tantalum pentoxide (#65) / PBEsol / calculated minimum direct energy gap: 2.698 eV [measured: Ta2O5 (Amm2): band gap = 4.0 eV (powder, diffuse reflectance)]
cubic perovskite barium titanate, -1.6% equibiaxial strain in (001) / HSE06 / calculated minimum direct energy gap: 3.181 eV [measured: unstrained BaTiO3 (Pm-3m): band gap = 3.41 eV (thermal gap from high-temperature equilibrium conductivity (above 600 C), conductivity minimum vs PO2)]
RbSr2AsI2 (#187) / HSE06@PBE / calculated minimum direct energy gap: 1.519 eV
In2AsAlN4 (#6) / PBE / calculated minimum direct energy gap: 0.528 eV